Calculated properties

We ran r2SCAN meta-GGA on Mg₂GeO₄ (magnesium orthogermanate) (No. 70) and found that its hole effective mass (harmonic mean over directions) is 1.514 m0. We ran DFT (PBEsol) on ZrTiPbS₂ (No. 63) and found that its lowest optical phonon frequency at Γ (imaginary shown as negative) is -106.9 cm⁻¹. When SiP (silicon phosphide) (No. 160) (+3% axial strain in the [11̄00] direction) is calculated with SevenNet-l3i5+D3(BJ) (machine-learned potential), the cell volume per atom is 20 Å³ per atom. Measurements on unstrained SiP (Cmc21) find a volume of 20.64 Å³/atom (293 K, diffraction). We ran BEEF-vdW on HgAlSI (No. 156) and found that its computed band-gap energy is 0.7 eV. We ran CAM-B3LYP on NaAlPH (No. 186) and found that its cell volume per atom is 17 Å³ per atom. We ran rMS-RPBEl on Ti₂Ag₄Ni₂B (No. 139) and found that its electronic DOS in a window of about ±0.2 eV centered on the Fermi energy is 0.775 states/eV per atom, its DOS spin polarization near E_F is 46.14 % and its maximum site-projected spin moment is 1.301 μB. We ran MS-PBEl on Y2CuAl (Fm-3m) and found that its cell volume per atom is 23 Å³ per atom. We ran HSE06 hybrid DFT on Fe2NiB2 (P2/m) and found that its cell volume per atom is 9 Å³ per atom. When Fe₂NiPb (No. 216) is calculated with r2SCAN+rVV10, the magnetic moment per atom is 1.4 Bohr magnetons per atom. We ran r2SCAN meta-GGA on BaIr₂Cu (No. 160) (-3.6% (0001) biaxial strain) (remark: without LO-TO splitting) and found that its top zone-centre optical mode is 241 cm⁻¹. When A15 Ta₃Au (No. 223) (+1% (001) biaxial strain) is calculated with MACE-MPA-0 (machine-learned potential), the strain energy E_s is 3.309 meV atom⁻¹ and the avg. in-plane stress (+ = tension) is 3.016 GPa. We ran PBE0+SOC on Ga7Sb5As2 (R3m) (at 4 GPa) and found that its cell volume per atom is 26 Å³ per atom. We ran r2SCAN meta-GGA on Ga₃AsBi₂ (No. 156) (remark: doubtful; metallic, and in good metals electrons carry most of the heat; the lattice part leaves out scattering by electrons, so may be too high) and found that its lattice thermal conductivity in the c direction at 300 K is 8.419 W/m-K. We ran MS0 on Ca3Hf3Sb2P4 (P-1) (remark: doubtful: it includes the strain energy of another functional's geometry) and found that its ΔE_f is -1.1 eV per atom. We ran HSE06 hybrid DFT on Ba2SrCu6Ga3 (C2/m) and found that its cell volume per atom is 23 Å³ per atom. When ScSbNi₂O₆ (No. 146) (-0.5% (112̄0) biaxial strain) is calculated with r2SCANh (remark: not the ground state), the magnetic moment per atom is 0.4 Bohr magnetons per atom. We ran optPBE-vdW on ordered Zr₀.₅Ti₀.₅SnC₂ (No. 156) and found that its ΔE_f is 0.3 eV per atom. We ran PET-MAD-S 1.6 (machine-learned potential) on LiAgAl₂Se₄ (No. 82) and found that its K_0 is 46 GPa. When Mg₄Co₃PtSb₄ (No. 215) is calculated with HSE06 hybrid DFT, the K_0 is 100 GPa. When PbHg2ZnS4 (R3m) (on the lattice of CdHg2ZnS4) is calculated with DFT (PBEsol), the computed band-gap energy is 0.7 eV. We ran r2SCAN-L on Zr₆Ga₂Al (No. 189) and found that its cell volume per atom is 21 Å³ per atom. When LiTlInNbTe4 (I222) is calculated with r2SCAN meta-GGA (remark: without LO-TO splitting), the top zone-centre optical mode is 279 cm⁻¹. When K₂Pb₂S₃ (No. 12) is calculated with HSE06 hybrid DFT, the computed band-gap energy is 1.9 eV. We ran PET-OMat-S (machine-learned potential) on Ti₄MgC₂P (No. 187) and found that its cell volume per atom is 14 Å³ per atom. When CoAu₅ (No. 65) is calculated with DFT (PBEsol) (remark: not the ground state), the magnetic moment per atom is 0.3 Bohr magnetons per atom. We ran PBEsol+DMFT on Rb₂LiMoF₆ (No. 225) and found that its long-time d-shell moment in the paramagnet (maximum over sites) is 2.859 μB and its maximum instantaneous local moment of a d shell is 2.955 μB. When Pt3Pd6Tl2Cd (C2/m) is calculated with r2SCAN meta-GGA, the ΔE_f is -0.2 eV per atom. We ran HSE06 hybrid DFT on NaO₃ (sodium ozonide) (No. 4) (-1% axial strain in the [001] direction) (remark: doubtful: it relaxed to a cell whose proportions differ from the given one's by over 8%) and found that its electronic DOS in a window of about ±0.2 eV centered on the Fermi energy is 0.476 states/eV per atom, its strain energy E_s is 0.072 meV atom⁻¹ and its uniaxial stress σ (positive in tension) is -0.206 GPa. We ran PET-OMAD-S (machine-learned potential) on BaNa₂La (No. 123) and found that its elastic stiffness constant C11 is 25.22 GPa, its elastic stiffness constant C12 is 2.44 GPa, its elastic stiffness constant C13 is 9.20 GPa, its elastic stiffness constant C33 is 20.67 GPa and its elastic stiffness constant C44 is 7.89 GPa. We ran SCAN on NaBaBi (No. 129) and found that its computed band-gap energy is 0.6 eV. We ran DFT (PBEsol) on Na₃Ag₃Sb₂ (No. 166) (+2% axial strain in the [0001] direction) (remark: without LO-TO splitting) and found that its top zone-centre optical mode is 223 cm⁻¹. We ran r2SCAN meta-GGA on Li₂ThSnSe₄ (No. 10) (-1% (001) biaxial strain) and found that its lowest optical phonon frequency at Γ (imaginary shown as negative) is 30.27 cm⁻¹.